First-principles data

At the GW (G0W0@PBE) level, rock salt NaBr (Fm-3m) shows a theoretical band gap of 6.58 eV. In the lab, it shows a band gap of 7.1 eV.
According to r2SCAN meta-GGA, an atomically thin sheet of NbWVS6 (remark: doubtful: it includes the strain energy of another functional's geometry) has a formation energy of -1.02 eV per atom.
At the DFT (PBE) level, ordered Mg0.375Cd0.125Zn0.5O (Pm) shows a lattice constant a of 5.773 Å, a lattice constant b of 3.334 Å, a lattice constant c of 10.67 Å, a density of 4.648 g/cm³, a mean distance to the nearest neighbour of 2.003 Å and a β of the conventional cell of 90.03 °.
At the PET-OMAD-S (machine-learned potential) level, Ba2BiTaO6 (I4/m) (+1.2% uniaxial strain along [001]) (remark: without LO-TO splitting) shows a highest zone-center phonon of 740 cm⁻¹.
According to CHGNet 0.3.0 (machine-learned potential), RuWO5 (Amm2) (remark: without LO-TO splitting) has a highest zone-center phonon of 737 cm⁻¹.
At the PBE+U level, EuYPt (Pnma) shows a largest spin moment on one atom of 6.780 μB.
According to DFT (PBEsol), InGaAlSb3 (Imm2) has a longest distance from Al to its first shell of neighbours of 2.683 Å.
According to DFT (PBE), Ba2AsVO6 (Amm2) has a density of states at the Fermi level of 0.267 states/eV per atom and a spin polarisation near the Fermi level of 84.87 %.
According to rigid-ion Morse (force field), ordered Ba0.5Ca0.5SnO3 (Fm-3m) has a lowest optical phonon at the zone centre (negative if imaginary) of -127.2 cm⁻¹.
At the HSE06@PBE level, Na2Si2Se5 (Cmcm) shows a theoretical smallest direct gap of 3.582 eV.
At the DFT-LDA level, W2Si3C5 (I-4m2) shows a volume of 11.3 Å³ per atom.
According to LAK, Fe2CoNi (P4/mmm) (uniaxial strain ∥ [001]: -0.5%) has a magnetic moment of 2.11 μB per atom.
According to DFT (PBEsol), ordered Sn0.375Si0.125Ge0.5 (P-43m) has a volume of 26.6 Å³ per atom.
At the PBE+D3(BJ) level, ZrCl4 (P2/c) (uniaxial strain ∥ [100]: +2.4%, transverse dimensions constant) shows a static dielectric constant of 5.9.
According to SevenNet-0 (machine-learned potential), C15 TaV2 (Fd-3m) ((001) plane strained biaxially by -1.5%) has an energy relative to the unstrained cell of 4.911 meV/atom and a mean in-plane stress, positive in tension of -3.475 GPa.
At the DFT (PBEsol) level, KAlMo2O8 (P-3m1) (at 1.5 GPa) shows a static dielectric constant of 6.7.
According to DFT (PBE), Li2MnCoAs2 (P-4m2) (+1.2% biaxial strain in the (001) plane) (remark: doubtful) has a volume of 15.4 Å³ per atom.
At the GW (G0W0@PBE) level, cubic LaAlO3 (Pm-3m) shows a theoretical smallest direct gap of 4.799 eV. Experiment gives LaAlO3 (R-3c) a band gap of 5.6 eV (single crystal, optical measurement).
At the PET-OMat-S (machine-learned potential) level, TaVIr2 (P4/mmm) shows a shear modulus (Hill average) of 120.3 GPa, a Young's modulus (Hill average) of 312.9 GPa, an elastic constant C11 of 455.5 GPa, an elastic constant C12 of 139.9 GPa, an elastic constant C13 of 184.4 GPa and an elastic constant C33 of 424.2 GPa.
At the TPSS level, TaLuS2 (P-6m2) (remark: doubtful: it includes the strain energy of another functional's geometry) shows a formation energy of -1.04 eV per atom.
At the DFT-LDA level, pyrochroite MnH2O2 (P-3m1) (remark: not the ground state) shows a hole mass (harmonic mean over directions) of 1.170 m_e, a shear modulus (Hill average) of 35.38 GPa, a Young's modulus (Hill average) of 90.94 GPa, an elastic constant C11 of 150.4 GPa, an elastic constant C12 of 68.26 GPa and an elastic constant C13 of 34.76 GPa.
According to DFT (PBE), Si2CGe (R3m) (-3% uniaxial strain along [0001]) has a mean transverse strain of 1.508 %.
At the DFT-LDA level, Al2Ge2O5 (P-3m1) shows a volume of 10.6 Å³ per atom.
According to WC, Ni4Bi3Sb (P-3m1) (P-3m1 order with 50% unlike pairs) has a theoretical band gap of 0.00 eV.